Computed values

Q: What does PBEsol give for ScK2H5 (space group P4/mmm, tetragonal)?
A: The volume is 18.9 Å³ per atom.

Task: estimate the PET-MAD-S 1.6 (machine-learned potential) result for Ti2LaNaO6 (space group P4/mmm, tetragonal).
Answer: volume 11.6 Å³ per atom

Q: What does r2SCAN+D4 give for P4S9 (space group P2_1/c, monoclinic)?
A: The volume is 25.3 Å³ per atom.
Experimentally, it has a volume of 25.03 Å³/atom (diffraction).

Q: What does HSE06+D3 give for CO2 (space group P4_2/mnm, tetragonal)?
A: The volume is 15.1 Å³ per atom.
Measurements on CO2 (Pa-3) find a volume of 14.82 Å³/atom (150 K, diffraction).

Task: estimate the r2SCAN result for Ag2Au6CaSr3 (space group F222, orthorhombic) (external pressure of 1 GPa).
Answer: volume 24.5 Å³ per atom

Task: estimate the r2SCAN+D3(BJ) result for SbCl5 (space group P2_1/c, monoclinic).
Answer: volume 27.4 Å³ per atom
Experiment gives SbCl5 (P21/c) a volume of 27.27 Å³/atom (diffraction).

Q: What does r2SCAN+D3(BJ) give for ZrSe3 (space group Cmcm)?
A: The volume is 24.3 Å³ per atom.
Experimentally, ZrSe3 (P21/m) has a volume of 23.89 Å³/atom (diffraction).

Q: What does SevenNet-l3i5+D3(BJ) (machine-learned potential) give for O2BrF (space group Cc, monoclinic) (external pressure of 2 GPa)?
A: The volume is 14.6 Å³ per atom.

Q: What does r2SCAN+D3(BJ) give for ordered AlTe0.5Se0.5 (space group P-6m2, hexagonal)?
A: The volume is 28.0 Å³ per atom.

Q: What does PBEsol give for Mo8V (space group I4/mmm, tetragonal) (biaxially strained by +0.8% in the (001) plane)?
A: The volume is 15.2 Å³ per atom.

Q: What does rev-vdW-DF2 give for KPb2F5 (space group I4/mmm)?
A: The volume is 18.0 Å³ per atom.

Q: What does PBEsol give for Hg3Cd3S2Te4 (space group Pm, monoclinic)?
A: The volume is 31.2 Å³ per atom.

Task: estimate the PBEsol result for Cr3Fe2Pt (space group P3m1).
Answer: volume 11.6 Å³ per atom

Q: What does PBEsol give for Ga2AlZn3Au6Sr3 (space group F222, orthorhombic) (biaxially strained by -1% in the (010) plane)?
A: The volume is 20.9 Å³ per atom.

Task: estimate the HISS result for Ta2TiVO8 (space group Cmmm).
Answer: volume 11.1 Å³ per atom

Task: estimate the MACE-MPA-0 (machine-learned potential) result for AlNa3F6 (space group I4/mmm, tetragonal) (external pressure of 5 GPa).
Answer: volume 13.5 Å³ per atom
In experiments on AlNa3F6 (P21/c) at ambient pressure, the volume is 11.75 Å³/atom (diffraction).

Q: What does PBEsol give for AlMo4W2Ti (space group R3m, rhombohedral) (uniaxially strained by -2% along [0001])?
A: The volume is 15.2 Å³ per atom.

Q: What does PBEsol give for thortveitite-type Sc2Ge2O7 (external pressure of 6 GPa)?
A: The volume is 12.0 Å³ per atom.

Task: estimate the PET-OMat-S (machine-learned potential) result for Cs2Rb2NiPdSe4 (space group Pmm2).
Answer: volume 31.3 Å³ per atom

Task: estimate the PBEsol result for Hg3Cd3Mg2Se2Te6 (space group P1, triclinic).
Answer: volume 32.6 Å³ per atom

Q: What does SevenNet-l3i5 (machine-learned potential) give for Bi2La (space group P4/nmm, tetragonal) (remark: doubtful: it relaxed to a cell whose proportions differ from the given one's by over 8%)?
A: The volume is 34.2 Å³ per atom.

Q: What does rVV10 give for C18H12N4 (space group P-1) (at 0.5 GPa)?
A: The volume is 10.1 Å³ per atom.
In the lab, C18H12N4 (P-1) at ambient pressure shows a volume of 11.19 Å³/atom (295 K, diffraction).

Q: What does PBEsol give for Al2Co5Ti3 (space group P4/mmm, tetragonal) (biaxially strained by -1.2% in the (001) plane)?
A: The volume is 12.0 Å³ per atom.

Task: estimate the PET-OMat-S (machine-learned potential) result for ordered Ta0.5Nb0.5As (space group Imm2, orthorhombic) (biaxially strained by +1.2% in the (001) plane).
Answer: volume 18.0 Å³ per atom

Q: What does MACE-MPA-0 (machine-learned potential) give for CoNiGe2Si2 (space group R3m) (at 7.5 GPa)?
A: The volume is 13.7 Å³ per atom.

Task: estimate the PBEsol result for scheelite-type YVO4 (space group I41/a).
Answer: volume 11.6 Å³ per atom
Experiment gives YVO4 (I41/amd) a volume of 13.28 Å³/atom (diffraction).

Task: estimate the r2SCAN result for Ni3Fe (space group P4/mmm, tetragonal) (remark: not the ground state; doubtful).
Answer: volume 10.8 Å³ per atom
Experimentally, Ni3Fe (Pm-3m) has a volume of 11.14 Å³/atom (diffraction).

Task: estimate the r2SCAN result for Ti3Ca4O10 (space group I4/mmm, tetragonal) (external pressure of 5 GPa).
Answer: volume 11.6 Å³ per atom

Q: What does r2SCAN+rVV10 give for C18H16Cl2N4O2S2 (space group P-1, triclinic)?
A: The volume is 10.4 Å³ per atom.
Experimentally, C18H16Cl2N4O2S2 (P-1) has a volume of 11.07 Å³/atom (300 K, diffraction).

Q: What does HSE06+D3 give for C6H6S6 (space group P2_1/c, monoclinic)?
A: The volume is 14.0 Å³ per atom.
Experimentally, it has a volume of 13.81 Å³/atom (293 K, diffraction).

Task: estimate the PBEsol result for W4CrSc (space group Cm, monoclinic) (external pressure of 1.5 GPa).
Answer: volume 15.4 Å³ per atom

Task: estimate the rVV10 result for C3H6N8O (space group P21/c) (at 2 GPa).
Answer: volume 8.7 Å³ per atom
In experiments on C3H6N8O (P21/c) at ambient pressure, the volume is 9.62 Å³/atom (116 K, diffraction).